PtV3B4 (No. 47); DFT-r2SCAN; heat of formation -0.7 eV atom⁻¹
InCuTe2 (No. 31), biaxial ε∥ = +1.5%, (001) plane; HISS; calculated E_gap 0.8 eV [experiment: unstrained InCuTe2 (I-42d): band gap = 0.95 eV]
Be2Si2P3As (No. 5); DFT-PBEsol; mean atomic volume 17 Å3/atom
PdAu2Zn2 (R-3m); PET-OMat-S (machine-learned potential); heat of formation -0.3 eV atom⁻¹
InZnNi6 (No. 187); PET-OMat-S (machine-learned potential); second-order elastic constant C44 51.16 GPa; Hill-averaged Poisson ratio 0.343; longitudinal sound speed in the polycrystalline material 5.150 km s⁻¹; transverse elastic wave velocity in the polycrystal 2.521 km s⁻¹; Debye temperature from elastic wave velocities 365.9 K
Zn6SSe2Te3 (Pm), -3% biaxial strain in the (001) plane; DFT-PBEsol; largest Te–ligand distance in the first coordination shell 2.599 Å; (001) out-of-plane strain 2.009 %
In2ZnGeO6 (No. 146), -0.8% axial strain in the [0001] direction; DFT-r2SCAN; mean atomic volume 11 Å3/atom
orthorhombic RhGe, +2.25% shear, axes [010] and [001]; DFT (LDA); calculated E_gap 0.0 eV [experiment: unstrained RhGe (B31 (MnP type), Pnma): band gap = 0 eV (a metal, no gap)]